Simulation summary

orthorhombic ZnGeAsP in I212121 was studied in r2SCANh, where its optical dielectric constant equals 10.75, its frequency of the softest optical mode at the Brillouin-zone center equals 88 1/cm and its highest zone-centre phonon wavenumber with the longitudinal-optical (LO) correction equals 380 1/cm.
monoclinic Cd3PI2Cl in Pm was studied in HSE06, where its calculated lowest direct bandgap equals 2.16 eV.
trigonal barium strontium iron oxide (BaSrFe4O8) in P-31m was studied in PBEsol+DMFT at 600 K with no U on the anions, paramagnetic, at long wavelengths, where its long-wavelength index of refraction from dynamical mean-field theory equals 1.89.
Within r2SCAN+rVV10, rhombohedral dysprosium selenide (Dy3Se2) in R-3m is found to have an E_form of -1.64 eV atom⁻¹.
In the lab, NiO (Fm-3m) shows a highest zone-centre phonon of 399 cm⁻¹ (at room temperature, by infrared reflectivity, on a single crystal). Within harmonic phonons (r2SCAN+U, with PBEsol+U's Born charges), rock-salt NiO (element: O) is found to have a lowest optical phonon frequency at Γ from r2SCAN+U (negative if imaginary) of 380 1/cm, a highest zone-centre mode frequency from r²SCAN+U, neglecting LO–TO splitting of 395 1/cm, a r2SCAN+U frequency of the lowest cell-doubling zone-boundary phonon (imaginary modes listed as negative) of 182 1/cm, a r2SCAN+U most negative phonon frequency (0 if no imaginary modes) of 0 1/cm, an upper limit of the r²SCAN+U phonon spectrum of 577 1/cm and a mean phonon wavenumber at the r²SCAN+U level of 325 1/cm.
monoclinic Al9Si2O16(BO3) in Cm was studied in r2SCAN0, where its total magnetic moment per atom equals 0.00 Bohr magnetons per atom.
Within the RPA on the rivals' mixture (on r2SCAN's orbitals), tetragonal Ag3Sn intermetallic in I4/mmm is found to have a RPA energy relative to competing phases of 2 meV atom⁻¹.
Within r2SCAN+U, β-CuB4O7 is found to have a calculated Kane energy parameter of the lowest vertical band-to-band transition of 0.01 eV, a calculated optical absorption edge minus bandgap of 0.20 eV, a birefringence (λ = 589 nm) of 0.164 and a refractive index at 589 nm of 1.89.
Within r2SCAN, tetragonal silver cadmium tin telluride (Ag2CdSnTe4) in I-42m is found to have an electron-phonon coupling strength calculated with r2SCAN at a hole concentration of 0.05 per atom of 0.166, a r2SCAN ω_ln for hole doping of 0.05 per atom of 5.2 meV, a T_c (anisotropic, r2SCAN, 0.05 holes/atom) of 0.0 K and a r2SCAN T_c for p-type doping of 0.05 holes per atom of 0.0 K.
Within strained cells' levels (r2SCAN, without spin-orbit coupling), monoclinic Cd2Ge2AsP3 in C2 is found to have a deformation potential constant for holes of 1.2 eV.
orthorhombic Ca3Au intermetallic in Pnma was studied in r2SCAN, where its modulus of rigidity (G) equals 11 GPa and its Young modulus equals 28 GPa.
tetragonal In2SiTe in I-42d was studied in HSE06+D3, where its calculated bandgap energy equals 1.27 eV.